Computed values

[PBEsol ΔSCF, scaled to measurement] LiBaAl3N4 (space group P-1): estimated energy of Ce³⁺'s lowest 4f-5d absorption = 2.48 eV
[an optimally tuned hybrid (PBE-based)] α-TiP (Ti(HPO4)2·H2O): theoretical excess of the least direct gap over the band gap, by the optimally tuned hybrid = 0.03 eV, tuned share of exact exchange at short range = 32.5 %, spread of the Wannier function that it's tuned on = 0.89 Å²
[r2SCAN] TmNi2Ge2 (space group I4/mmm): bulk modulus = 135 GPa
[r2SCAN] Fe3RuOs4 (space group Amm2): volume = 13 Å³/atom
[r2SCAN] Y8Ir24B5 (space group Pm-3m): density = 15.88 g/cm³, energy above competing phases = 17 meV/atom, cohesive energy = 7.05 eV/atom, states at Fermi level = 0.41 per eV per atom
[r2SCAN] Mn2CoAlC (space group P4/mmm): net magnetic moment = 1.4 μB/atom
[r2SCAN] Fe14Cu3Al10Si (space group Pmm2): volume = 12 Å³/atom
[r2SCAN+rVV10] KAc3GeTe3 (space group R3m): shear modulus = 21 GPa, Young's modulus = 52 GPa
[r2SCAN] Co3NiSi4 (space group P21): bulk modulus = 238 GPa
[r2SCAN+U] La2Mg17O20 (space group Cmcm): net magnetic moment = 0.0 μB/atom
[r2SCAN] NiGa3 (11-20) surface (space group P-3m1), ISPIN = 1: work function = 4.6 eV
[r2SCAN] Y4As3Te (space group Pm-3m): shear modulus = 53 GPa, Young's modulus = 130 GPa
[r2SCAN+U+rVV10] NiAs2O4 (space group P42/mbc): bulk modulus = 77 GPa
[HSE06] La12BiNb3O28 (space group Pm): net magnetic moment = 0.0 μB/atom
[r2SCAN] ZrIrZn (space group Cmcm): volume = 17 Å³/atom
[r2SCAN] Ca4Al6O13 (space group I-43m): formation energy = -3.3 eV/atom
[r2SCAN] AgInGeS4 (space group Pna21), (001) surface: surface energy = 0.4 J/m2
[r2SCAN] Pb3Mn2V3O12F (space group P63/m): volume = 14 Å³/atom
[r2SCAN] Mg24HgZn7O32 (space group P4/mmm): density = 4.75 g/cm³
[r2SCAN] Cs2Ba2Zn3P4 (11-22) surface (space group P-3m1): surface energy = 0.4 J/m2
[r2SCAN] Mg2SiO4 (space group Pmma): hole self-trapping energy = 0.75 eV, depth of the self-trapped hole's level = 1.81 eV
[HSE06] YN (space group P63/mmc): theoretical band gap = 1.7 eV; vs experiment: YN (Fm-3m): band gap = 1.5 eV
[r2SCAN] CoNi3Si6P2 (space group R-3m): volume = 13 Å³/atom
[the RPA on formation and cohesion (on r2SCAN's orbitals)] Ti2Ge (space group P-62m): cohesive energy by the RPA = 5.00 eV per atom
[r2SCAN] Sr2C2O (space group Pnma): theoretical band gap = 2.9 eV
[the study of doping limits (r2SCAN+rVV10, against HSE06's band edges)] Sr3Si2As4 (space group C2/c): n-type doping limit below the conduction-band bottom = -0.62 eV, p-type doping limit above the valence-band top = -0.31 eV, lower doping limit = -0.62 eV
[r2SCAN+rVV10] RbW3O7F5 (space group C2/m): net magnetic moment = 0.0 μB/atom
[HSE06] AgCuSiSe3 (space group Cc): net magnetic moment = 0.0 μB/atom
[r2SCAN] RuTaO4 (space group I41md), neutral O vacancy (V_O), O-rich: formation energy = 4.8 eV
[r2SCAN] CoPdPt2 (space group R-3m): bulk modulus = 228 GPa
[r2SCAN+U] K2FeO4 (space group Pnma): theoretical band gap = 2.1 eV
[HSE06] SrCaBN2Cl (space group R3m): theoretical least direct gap = 4.30 eV